Simulation summary

With r2SCAN+rVV10, we obtain for neutral interstitial lithium in MnMgO2 (space group C2/m) (32 atoms/cell) (remark: doubtful: the moment doesn't fit the electron count, so bands are partly filled on this k-mesh) a total spin moment m_s of the cell of 0.805 Bohr magnetons and a maximum local spin moment of 4.340 Bohr magnetons.

With BEEF-vdW, we obtain for a sheet of 2H-NbTe2 (space group P63/mmc) (3 layers) a calculated energy gap of 0.00 eV. In experiments on bulk NbTe2 (phase not stated), the band gap is 0 eV (metallic, no gap).

Calculations on a cadmium substitutional in c-Si (substitution level 1/54) with PBEsol (remark: doubtful: the moment doesn't fit the electron count, so bands are partly filled on this k-mesh) yield a calculated highest occupied to lowest unoccupied eigenvalue gap of 0.000 eV.

With r²SCAN, we obtain for neutral interstitial carbon in InPt6Nb (space group P4/mmm) (32-atom simulation cell, with respect to the elemental phases) a formation energy of 4.20 eV.

With SCAN+rVV10, we obtain for the (11-20) facet of MoV6 (space group R-3) (film 5.6 angstroms in thickness) a vacuum work function of 4.32 eV.

With r²SCAN, we obtain for AlGa3La (space group I4mm) a unit-cell parameter a of 4.518 Å and a cell length c of 10.14 Å.

Calculations on substitutional tin on the vanadium site in Mo6VTi (space group P4/mmm) (substitution level 1/4) with LDA (remark: doubtful: it includes the strain energy of another functional's geometry) yield a ΔE_sub of 1.33 eV.

With SevenNet-0 (machine-learned potential), we obtain for Fe8TaZrHf2 (space group P3m1) a bulk modulus of 147 GPa.

Calculations on BSiGeP (space group P-4) with r²SCAN yield a hole effective mass (harmonic mean over directions) of 0.249 m_e.

With r²SCAN, we obtain for substitutional copper on the magnesium site in Zn3LaMg2 (space group P6/mmm) (substitution level 1/12) a ΔE_sub of -0.09 eV.

With PBEsol, we obtain for the (11-20) facet of Al3Cu4 (space group R3m) (film 5.4 angstroms in thickness) a vacuum work function of 4.34 eV.

With HSE06, we obtain for a neutral yttrium interstitial in InY3N2 (space group P6_3/mmc) (36 atoms/cell) a density of states within about 0.4 eV of the Fermi energy of 0.235 states/eV per atom.

Calculations on substitutional thallium on the aluminum site in AlV7 (space group R-3m) (substitution level 1/4) with HISS (remark: doubtful: the cell isn't fully relaxed) yield a density of states within about 0.4 eV of the Fermi energy of 0.695 states/eV per atom.

Calculations on CaMg2S3 (space group P-3m1) with HSE06 yield a volume per atom of 19.3 Å3/atom.

With rVV10, we obtain for a neutral Ta vacancy (site 1 of 2) in Ta2WSe2Te4 (space group P3m1) (36-atom cell) (remark: doubtful: the cells may differ in a second way, such as a distortion that only some of them made, so their differences needn't come from the stated change) a density of states within about 0.4 eV of the Fermi energy of 0.481 states/eV per atom.

Calculations on the (10-10) facet of Al3TiZr2 (space group P6_3/mmc) (film 4.7 angstroms in thickness) with r2SCAN+SOC yield a vacuum work function of 3.86 eV.

Calculations on substitutional germanium on the sulfur site (site 1 of 3) in 6H-ZnS (substitution level 1/24) with PBEsol (remark: doubtful: the moment doesn't fit the electron count, so bands are partly filled on this k-mesh) yield a total spin moment m_s of the cell of 0.625 Bohr magnetons and a maximum local spin moment of 0.140 Bohr magnetons.

With PBEsol, we obtain for the (11-20) facet of BiSnAu2 (space group P-6m2) (film 8.9 angstroms in thickness) a vacuum work function of 4.43 eV.

Calculations on the (11-20) facet of BiLi2RbCl6 (space group R-3) (film 6.6 angstroms in thickness) with PBEsol (remark: doubtful: the cells may differ in a second way, such as a distortion that only some of them made, so their differences needn't come from the stated change) yield an ionization potential (IP) of 7.05 eV.

Calculations on Zr3GeS2Se6 (space group P1) with LDA (VWN) (remark: doubtful: it includes the strain energy of another functional's geometry) yield a formation energy referenced to the P-1 phases of Zr2SSe3 and Ge2SSe3 of 54.05 meV atom⁻¹.

With PET-MAD-S 1.6 (machine-learned potential), we obtain for Mo4W2Ta2Ti (space group C2/m) an E_f of -0.13 eV/atom.

With r²SCAN, we obtain for NbSn2 (space group I4/mcm) a volume per atom of 22.5 Å3/atom. As measured, NbSn2 (Fddd) has a volume of 22.19 Å³/atom (diffraction).

With PBEsol, we obtain for a neutral S vacancy in Cs2Au2SnS4 (space group Fddd) (36-atom cell, from the pure elements) (remark: doubtful: it relaxed to a cell whose proportions differ from the given one's by over 8%) a formation energy of 1.41 eV.

With vdW-DF-cx, we obtain for substitutional selenium on the oxygen site in Cu3Ti3O (space group Fd-3m) (substitution level 1/4) (remark: doubtful: it includes the strain energy of another functional's geometry) a ΔE_sub of 5.77 eV.

Calculations on the (100) facet of Ti2HfSi2 (space group P4/mbm) (film 3.4 angstroms in thickness) with r2SCAN+SOC yield a vacuum work function of 4.01 eV.

Calculations on the (001) facet of PbO2 (space group Pnma) (film 8.5 angstroms in thickness) with r²SCAN (remark: doubtful: the cells may differ in a second way, such as a distortion that only some of them made, so their differences needn't come from the stated change) yield an E_surf of 1.03 J/m^2.

With r2SCAN+D3(BJ), we obtain for a neutral vacancy on the sulfur sublattice (site 1 of 4) in VTiZr2S8 (space group P-3m1) (36 atoms/cell) a total spin moment m_s of the cell of 5 Bohr magnetons and a maximum local spin moment of 1.292 Bohr magnetons.

With vdW-DF, we obtain for a neutral vacancy on the tin sublattice (next to 6 Ag, 2 In and 4 Sn) in Sn2InAg7Au2 (space group Amm2) (36-atom simulation cell, with respect to the elemental phases) (remark: doubtful: it includes the strain energy of another functional's geometry) a formation energy of -1.74 eV.

Calculations on the (010) facet of Cd3S2Se (space group Cc) (film 7.3 angstroms in thickness) with BLYP+D3 yield an EA of 3.89 eV.

Calculations on the (11-20) surface of TlAsTe2 (space group R3m) (8.3 Å film) with HSE06 yield a calculated smallest direct gap of 1.456 eV.

Calculations on a sheet of SbSeCl (space group C2/m) (2 layers) with LDA yield an EA of 5.13 eV.

With PBEsol, we obtain for the (010) surface of MgZn3S4 (space group Cm) (5.8 Å film) an E_surf of 0.53 J/m^2.